{"compound": "Cu7Pt5", "space_group": "C2/m", "system": "(010)-oriented surface, 12.1 Å thin film", "method": "DFT-r2SCAN", "mean nearest-neighbor separation [Å]": 2.568, "film thickness (nucleus to nucleus) [Å]": 10.68, "shortest interatomic distance d_min [Å]": 2.513}
{"compound": "AuBaIn3", "space_group": "I4mm", "system": "neutral Au on the In site (Au_In) (5-fold site), 25-atom simulation cell", "method": "DFT-r2SCAN", "average outward displacement of the defect's nearest neighbors [Å]": -0.048, "greatest distance moved by any host atom [Å]": 0.084}
{"compound": "VPt2SSe5", "space_group": "Cm", "system": "sheet, 1 layer", "method": "r2SCAN+D3(BJ)", "remark": "doubtful", "conduction band minimum below the vacuum level [eV]": 5.0}
{"compound": "β-tungsten silicide", "system": "Te-on-W substitution (Te_W), on 1 of 9 sublattice sites", "method": "SevenNet-l3i5+D3(BJ) (machine-learned potential)", "energy of substitution [eV]": 5.8}
{"compound": "Ga8N7P", "space_group": "Cm", "system": "neutral Ga monovacancy (V_Ga) (site 4 of 6), 32-atom simulation cell", "method": "DFT-PBEsol", "computed widest DOS gap near the Fermi level EF [eV]": 0.239, "computed HOMO-LUMO gap [eV]": 0.000}
{"compound": "S4Se2SnW2", "space_group": "Cm", "system": "isolated sheet, 2-layer stack", "method": "HSE06@PBE", "remark": "doubtful", "conduction band minimum below the vacuum level [eV]": 4.8}
{"compound": "Ag2In4LaPd", "space_group": "R-3m", "system": "(10-10)-oriented surface, 6.7 Å thin film", "method": "DFT-r2SCAN", "workfunction [eV]": 4.0}
{"compound": "AlCo4Ti5", "space_group": "P4/mmm", "system": "(101)-oriented surface, 11.3 Å thin film", "method": "DFT-PBEsol", "mean nearest-neighbor separation [Å]": 2.475, "film thickness (nucleus to nucleus) [Å]": 10.57, "shortest interatomic distance d_min [Å]": 2.333}
{"compound": "Li8N2Te", "space_group": "I4_1md", "system": "Bi-on-Te substitution (Bi_Te), on 1 of 4 sublattice sites", "method": "DFT-HSE06", "computed widest DOS gap near the Fermi level EF [eV]": 2.704, "computed HOMO-LUMO gap [eV]": 0.000, "largest atomic spin magnetic moment [μB]": 0.210}
{"compound": "NbCu2", "space_group": "P6/mmm", "system": "(11-20) surface, 8.5 Å film", "method": "optB86b-vdW", "remark": "doubtful: it includes the strain energy of another functional's geometry", "surface energy [J/m2]": 2.5}
{"compound": "CdMgTe4Zn2", "space_group": "R3m", "method": "GW (G₀W₀@r2SCAN)", "computed widest DOS gap near the Fermi level EF [eV]": 2.012, "computed HOMO-LUMO gap [eV]": 2.012}
{"compound": "ε-indium(II) selenide", "space_group": "P-6m2", "system": "isolated sheet, 1 monolayer", "method": "r2SCAN+D3(BJ)", "computed Eg (direct) [eV]": 2.097, "observed": "InSe (P-6m2): optical gap 1.9 eV (film, 2 layers, 300 K, photoluminescence)"}
{"compound": "Cl2H4O2V", "space_group": "C2/m", "method": "PBEsol+DMFT", "remark": "not the ground state", "largest screened d-shell local moment in the paramagnetic phase [μB]": 2.967, "largest instantaneous d-electron local moment [μB]": 3.035}
{"compound": "TiHf2C2N", "space_group": "P3m1", "method": "r2SCAN+SOC", "near-Fermi-level density of states (DOS, window half-width ≈ 0.4 eV) [states/eV per atom]": 0.204}
{"compound": "BiMg2O6Rh", "space_group": "R3", "system": "neutral Bi self-interstitial (Bi_i), supercell size: 40 atoms, reference: pure elements", "method": "DFT-HSE06", "remark": "doubtful: it includes the strain energy of another functional's geometry", "formation energy [eV]": 2.3}
{"compound": "Fe2Ni3Al3", "space_group": "Amm2", "method": "DFT-r2SCAN", "remark": "doubtful", "mean atomic volume [Å^3/atom]": 12}
{"compound": "tetragonal lead(II) titanate", "space_group": "P4mm", "system": "Ru-on-Pb substitution (Ru_Pb), on 1 of 8 sublattice sites", "method": "DFT-HSE06", "computed widest DOS gap near the Fermi level EF [eV]": 2.469, "computed HOMO-LUMO gap [eV]": 2.469, "cell spin magnetic moment [μB]": 2, "largest atomic spin magnetic moment [μB]": 1.440}
{"compound": "Al12Nb3Ta", "space_group": "P2/m", "method": "DFT-PBEsol", "near-Fermi-level density of states (DOS, window half-width ≈ 0.4 eV) [states/eV per atom]": 0.176}
{"compound": "NbNiSi", "space_group": "P4/nmm", "system": "(100) surface, 3.5 Å film", "method": "DFT-PBEsol", "surface energy [J/m2]": 2.8}
{"compound": "Mn5Nb6Ru", "space_group": "Immm", "system": "(001)-oriented surface, 6.5 Å thin film", "method": "MS-B86bl", "remark": "doubtful: it includes the strain energy of another functional's geometry", "surface energy [J/m2]": 2.8}
{"compound": "Ba3OS2", "space_group": "P-3m1", "system": "neutral S self-interstitial (S_i), supercell size: 24 atoms, reference: pure elements", "method": "SevenNet-0 (machine-learned potential)", "formation energy [eV]": 0.4}
{"compound": "YAlN2", "space_group": "P4/mmm", "method": "AM05", "remark": "doubtful: it includes the strain energy of another functional's geometry", "excess enthalpy over a mechanical mixture of Fm-3m YN and Fm-3m AlN [meV per atom]": 474.7}
{"compound": "AlAs7Ga7Sb", "space_group": "R3m", "method": "DFT-r2SCAN", "computed HOMO-LUMO gap [eV]": 0.136}
{"compound": "chalcopyrite silver aluminum ditelluride", "system": "P-on-Al substitution (P_Al), on 1 of 8 sublattice sites", "method": "WC", "remark": "doubtful: it includes the strain energy of another functional's geometry", "energy of substitution [eV]": 2.5}